Computed values

compound	space group	case	theory	remark	result	measured
MgCoNi₂N	P4/mmm	neutral V_N defect, 30-atom cell	DFT (r2SCAN)	-	density of states within about 0.4 eV of the Fermi level 0.470 states/eV per atom; spin polarisation near the Fermi level -41.79 %; net spin moment of the cell 10.85 μB; largest spin moment on one atom 1.643 μB	-
Y4SiGeS2	I-4m2	-	HSEsol	-	density of states within about 0.4 eV of the Fermi level 0.152 states/eV per atom	-
InTe	Fm-3m	Ru substituting for In, 1 in 16	r2SCAN+SOC	-	density of states within about 0.4 eV of the Fermi level 0.392 states/eV per atom	-
Sr₃CaAl₈	Cm	-	DFT (r2SCAN)	-	density of states within about 0.4 eV of the Fermi level 0.459 states/eV per atom	-
C40 tantalum disilicide	-	La_Ta defect, 1 in 18	DFT (r2SCAN)	-	density of states within about 0.4 eV of the Fermi level 0.278 states/eV per atom	-
Hf₄PtSe₆Te₄	P3m1	neutral Pt_Se defect (site 4 of 6), 45-atom cell	rev-vdW-DF2	-	density of states within about 0.4 eV of the Fermi level 0.189 states/eV per atom	-
Sr2FeO3Cl	P4/nmm	-	DFT (PBEsol)	-	density of states within about 0.4 eV of the Fermi level 0.381 states/eV per atom; spin polarisation near the Fermi level -74.19 %; largest spin moment on one atom 3.495 μB	ordered moment = 3.929 μB (for Fe, 4 K, neutron powder diffraction)
Ca₂PdNi₃As₄	P4̄m2	neutral V_Ca defect, 30-atom cell	DFT (r2SCAN)	-	density of states within about 0.4 eV of the Fermi level 0.578 states/eV per atom	-
La₂Rh₃AuSb₄	C222	-	vdW-DF-cx	-	density of states within about 0.4 eV of the Fermi level 0.509 states/eV per atom	-
FeNi2O4	Fd-3m	-	DFT (r2SCAN)	doubtful: two programs disagree under PBEsol	density of states within about 0.4 eV of the Fermi level 0.460 states/eV per atom	-
Sc3HfSn2C2	P3m1	-	hybrid DFT (HSE06)	-	density of states within about 0.4 eV of the Fermi level 0.277 states/eV per atom	-
Ta4VMoC4	P-1	W substituting for Ta (site 2 of 2), 1 in 12	N12	doubtful: the cells may differ in a second way, such as a distortion that only some of them made, so their differences needn't come from the stated change	density of states within about 0.4 eV of the Fermi level 0.566 states/eV per atom	-
Zr₄Cu₃AuAlGa₃	R3m	-	DFT (LDA)	-	density of states within about 0.4 eV of the Fermi level 0.221 states/eV per atom	-
Ti₂Mo₂Rh	I4/mmm	-	MN15-L	-	density of states within about 0.4 eV of the Fermi level 0.500 states/eV per atom	-
Mg₆LaSc	P4/mmm	neutral Sc_Mg defect (next to 2 La, 10 Mg and 2 Sc), 32-atom cell	DFT (PBEsol)	-	density of states within about 0.4 eV of the Fermi level 0.660 states/eV per atom	-
SrPdAg₄	F4̄3m	La_Sr defect, 1 in 4	hybrid DFT (HSE06)	doubtful: the average over energy may be far from the value at the Fermi level itself, and can even change the other way	density of states within about 0.4 eV of the Fermi level 0.283 states/eV per atom	-